{"formula": "HgZnS2", "sg": "R3m, #160", "case": "ε_biax = +2% in the (0001) plane", "xc": "PET-OMat-S (machine-learned potential)", "remark": "without LO-TO splitting", "maximum zone-center phonon frequency (no LO-TO splitting) [cm⁻¹]": 300}
{"formula": "Pb3Ge3WO12", "sg": "R3, #146", "case": "ε_biax = +1% in the (0001) plane", "xc": "DFT (PBEsol)", "remark": "doubtful", "me* [m_e]": 2.23}
{"formula": "soda ash (Na2CO3)", "sg": "C2/m, #12", "case": "ε_biax = -0.75% in the (001) plane", "xc": "DFT (PBE)", "E_strain [meV per atom]": 0.591, "⟨σ∥⟩ (tension positive) [GPa]": -0.841}
{"formula": "Ga3AlO6", "sg": "Cm, #8", "case": "applied [100]–[010] shear of +4.5%", "xc": "rSCAN", "me* [m_e]": 0.28}
{"formula": "FeSe", "sg": "Fm-3m", "xc": "DFT (PBE)", "remark": "not the ground state", "density of states N(E) averaged over approximately EF ± 0.2 eV [states/eV per atom]": 1.925, "spin polarisation near the Fermi level [%]": -74.98, "arithmetic mean of the Voigt and Reuss shear moduli [GPa]": 39.71, "modulus of elasticity (Hill average) [GPa]": 99.02, "largest atomic spin magnetic moment [Bohr magnetons]": 3.009, "energy relative to the P63/mmc phase [meV per atom]": 182.1}
{"formula": "In2GaTe2Se", "sg": "Immm, #71", "case": "under uniaxial strain of +1.5% in the [010] direction", "xc": "DFT (PBEsol)", "average volume per atom [A^3/atom]": 26.5}
{"formula": "ScB2N3", "sg": "Amm2, #38", "case": "in the unit cell of AlB2N3", "xc": "revPBE", "remark": "doubtful", "orientationally averaged effective hole mass (harmonic average) [m_e]": 1.391}
{"formula": "rock-salt cesium chloride", "sg": "Fm-3m, #225", "case": "at 4 GPa", "xc": "r2SCAN meta-GGA", "a [angstrom]": 6.606, "ρ_calc [g/cm^3]": 3.879, "avg. NN distance rNN [angstrom]": 3.303, "shortest Cl–neighbor distance in the first coordination shell [angstrom]": 3.303, "longest Cl–neighbour distance in the first coordination sphere [angstrom]": 3.303, "volumetric change [%]": -16.04, "experimental value": "CsCl (halite type, Fm-3m) at ambient pressure: density 3.23 g/cm³ (high-temperature phase); CsCl (β, NaCl type, Fm-3m) at ambient pressure: a = 6.94 Å"}
{"formula": "orthorhombic zinc silicon nitride", "sg": "Pna21, #33", "case": "+1.5% axial strain along [100] at fixed cross-section", "xc": "r2SCAN meta-GGA", "avg. NN distance rNN [angstrom]": 1.820, "shortest N–neighbor distance in the first coordination shell [angstrom]": 1.740, "longest N–neighbour distance in the first coordination sphere [angstrom]": 1.761}
{"formula": "Ta2TiC2Si", "sg": "I4mm, #107", "xc": "MACE-MPA-0 (machine-learned potential)", "remark": "without LO-TO splitting", "maximum zone-center phonon frequency (no LO-TO splitting) [cm⁻¹]": 535}
{"formula": "Sn2Pt2S7Se", "sg": "Cm, #8", "case": "under uniaxial strain of -1% in the [010] direction", "xc": "DFT (PBE)", "computed minimum direct energy gap [eV]": 1.025}
{"formula": "Zn4P2S", "sg": "P4/mmm, #123", "xc": "WC", "density of states N(E) averaged over approximately EF ± 0.2 eV [states/eV per atom]": 0.301}
{"formula": "BaWO3", "sg": "Pm-3m, #221", "xc": "r2SCAN meta-GGA", "density of states N(E) averaged over approximately EF ± 0.2 eV [states/eV per atom]": 0.340, "arithmetic mean of the Voigt and Reuss shear moduli [GPa]": 99.94, "modulus of elasticity (Hill average) [GPa]": 258.0, "elastic modulus C11 [GPa]": 380.6, "elastic modulus C12 [GPa]": 118.0, "elastic modulus C44 [GPa]": 83.19}
{"formula": "MgZn2O3", "sg": "P3m1, #156", "case": "ε_biax = +1.5% in the (0001) plane", "xc": "rigid-ion Morse (force field)", "remark": "without LO-TO splitting", "maximum zone-center phonon frequency (no LO-TO splitting) [cm⁻¹]": 669}
{"formula": "beta-indium monoselenide", "case": "ε_biax = -3% in the (0001) plane", "xc": "PBE+D3(BJ)", "remark": "without LO-TO splitting", "maximum zone-center phonon frequency (no LO-TO splitting) [cm⁻¹]": 235, "experimental value": "unstrained InSe (P63/mmc): highest zone-centre phonon 227 cm⁻¹ (micro-Raman at room temperature)"}
{"formula": "rubidium silver bismuth chloride (Rb2AgBiCl6)", "sg": "Fm-3m, #225", "xc": "LDA (VWN)", "computed band gap [eV]": 1.56}
{"formula": "MnGeS2", "sg": "C2/m", "case": "-1.5% biaxial strain in the (001) plane, other dimensions held", "xc": "LDA (VWN)+U", "largest atomic spin magnetic moment [Bohr magnetons]": 4.430}
{"formula": "ScCu2InO4", "sg": "C2/m", "case": "+2.4% biaxial strain in the (100) plane", "xc": "DFT (PBEsol)", "computed minimum direct energy gap [eV]": 1.234}
{"formula": "ReLi2Cl6", "sg": "R-3, #148", "xc": "optB86b-vdW", "remark": "not the ground state", "largest atomic spin magnetic moment [Bohr magnetons]": 2.331}
{"formula": "rutile titania", "sg": "P42/mnm, #136", "case": "-3% biaxial (001) strain at constant perpendicular cell length", "xc": "DFT (PBEsol)", "avg. NN distance rNN [angstrom]": 1.910, "shortest O–neighbor distance in the first coordination shell [angstrom]": 1.910, "longest O–neighbour distance in the first coordination sphere [angstrom]": 1.925}
{"formula": "TiLi2Al", "sg": "Fm-3m, #225", "xc": "DFT (PBEsol)", "density of states N(E) averaged over approximately EF ± 0.2 eV [states/eV per atom]": 0.575, "average electron speed at the Fermi level [10⁵ m/s]": 3.366, "arithmetic mean of the Voigt and Reuss shear moduli [GPa]": 49.50, "modulus of elasticity (Hill average) [GPa]": 117.3, "elastic modulus C11 [GPa]": 96.01, "elastic modulus C12 [GPa]": 45.02}
{"formula": "Ca3GaN3", "sg": "P4/mmm, #123", "xc": "optB88-vdW", "remark": "doubtful: it includes the strain energy of another functional's geometry", "E_f [eV/atom]": -0.96}
{"formula": "CuBiOTe", "sg": "P4/nmm, #129", "case": "ε_biax = +1% in the (100) plane", "xc": "DFT (PBEsol)", "average volume per atom [A^3/atom]": 19.3}
{"formula": "D019 WCo3", "sg": "P63/mmc", "xc": "DFT (PBEsol)", "average volume per atom [A^3/atom]": 11.1, "experimental value": "volume 11.69 Å³/atom (diffraction)"}
{"formula": "Li8S3O", "sg": "Pm-3m", "case": "+1.5% biaxial strain in the (001) plane", "xc": "PBE0@PBE", "computed minimum direct energy gap [eV]": 4.662}
{"formula": "HfCo6Ge6", "sg": "P6/mmm, #191", "xc": "DFT (PBE)", "E_f [eV/atom]": -0.30}
{"formula": "Mg4CuO5", "sg": "I4/mmm, #139", "case": "ε_biax = +2% in the (001) plane", "xc": "DFT-LDA", "computed band gap [eV]": 0.00}
{"formula": "Hf3ZrO8", "sg": "P-43m, #215", "xc": "DFT (PBE)", "minimum optical phonon frequency ω_min at the Γ point (imaginary modes negative) [cm⁻¹]": -131.4, "average high-frequency dielectric constant": 5.238, "mean long-wavelength refractive index": 2.289, "linear birefringence (e-ray index minus o-ray index)": 0.000}
{"formula": "WMo", "sg": "Cmmm", "xc": "DFT (PBEsol)", "longest Mo–neighbour distance in the first coordination sphere [angstrom]": 2.722}
{"formula": "Li4Cl3Br", "sg": "C2/m, #12", "case": "ε_biax = -2.4% in the (010) plane", "xc": "PBE0@PBE", "computed band gap [eV]": 7.89}
{"formula": "Pd3Sn", "sg": "P-6m2", "case": "+2.4% biaxial strain in the (0001) plane, other dimensions held", "xc": "revTPSS", "remark": "doubtful", "density of states N(E) averaged over approximately EF ± 0.2 eV [states/eV per atom]": 0.705}
{"formula": "In3GaP4", "sg": "Cm, #8", "case": "+1% axial strain along [001] at fixed cross-section", "xc": "r2SCAN meta-GGA", "avg. NN distance rNN [angstrom]": 2.470, "shortest In–neighbor distance in the first coordination shell [angstrom]": 2.521, "longest In–neighbour distance in the first coordination sphere [angstrom]": 2.593}